cubic perovskite strontium hafnate by GW (G₀W₀@r²SCAN) => calculated E_g^dir 6.38 eV, quasi-particle pole strength at the valence band top 0.77, Z(CBM) 0.84, calculated band-gap energy (incl. SOC) 5.98 eV, calculated smallest same-k valence-to-conduction gap with SOC 6.20 eV [observed: band gap 6.1 eV (cubic perovskite); SrHfO3 (Pnma): band gap 6.1 eV (film, spectroscopic ellipsometry)]
monoclinic Ac2ScVO6 in P21/c, no. 14 by HSE06 => calculated E_g^dir 2.83 eV, calculated band-gap energy (incl. SOC) 2.76 eV
Rb2SnO2S in Cmcm by HSE06 => calculated E_g^dir 3.44 eV, calculated band-gap energy (incl. SOC) 3.44 eV, calculated smallest same-k valence-to-conduction gap with SOC 3.44 eV
TlAgSn2Cl6 in P1 by HSE06 => calculated E_g^dir 3.45 eV, calculated band-gap energy (incl. SOC) 3.29 eV, calculated smallest same-k valence-to-conduction gap with SOC 3.33 eV
orthorhombic RbHgSe in Pmm2, no. 25 by HSE06 => calculated E_g^dir 2.59 eV, calculated band-gap energy (incl. SOC) 2.24 eV, calculated smallest same-k valence-to-conduction gap with SOC 2.46 eV
triclinic Co3Mn3Nb2O16 in P1, no. 1 by r²SCAN+U => calculated E_g^dir 1.56 eV
NaTl3Mo2O8 in P-3m1 by HSE06 => calculated E_g^dir 4.59 eV, calculated band-gap energy (incl. SOC) 4.22 eV, calculated smallest same-k valence-to-conduction gap with SOC 4.39 eV
Ba2Eu2Sb2O in I4/mmm by HSE06 => calculated E_g^dir 0.28 eV
tetragonal Fr3MnF6 in I4/mmm, no. 139 by HSE06 => calculated E_g^dir 3.52 eV, calculated band-gap energy (incl. SOC) 3.42 eV
Pb3SnBr6Cl2 in C2/m by HSE06 => calculated E_g^dir 3.00 eV, calculated band-gap energy (incl. SOC) 2.15 eV, calculated smallest same-k valence-to-conduction gap with SOC 2.34 eV
monoclinic Rb3LiPu2Se6 in C2/m, no. 12 by HSE06 => calculated E_g^dir 1.30 eV
triclinic K9Sm3Si12O32F2 in P-1, no. 2 by HSE06 (remark: 4f levels left out) => calculated E_g^dir 6.33 eV
rhombohedral SrCaO2 in R-3m, no. 166 by GW (G₀W₀@r²SCAN) => calculated E_g^dir 6.16 eV, quasi-particle pole strength at the valence band top 0.77, Z(CBM) 0.85, calculated band-gap energy (incl. SOC) 5.87 eV, calculated smallest same-k valence-to-conduction gap with SOC 6.15 eV
orthorhombic MnO2 (manganese dioxide) in Pbcn, no. 60 by HSE06 => calculated E_g^dir 2.50 eV [observed: MnO2 (β, P42/mnm): band gap 0.26 eV]
rhombohedral UPuO4 in R-3m, no. 166 by HSE06 => calculated E_g^dir 1.17 eV
antifluorite Rb2Te in Fm-3m by HSE06 => calculated E_g^dir 2.94 eV, calculated band-gap energy (incl. SOC) 2.51 eV, calculated smallest same-k valence-to-conduction gap with SOC 2.72 eV [observed: Rb2Te (phase not stated): band gap 3.3 eV]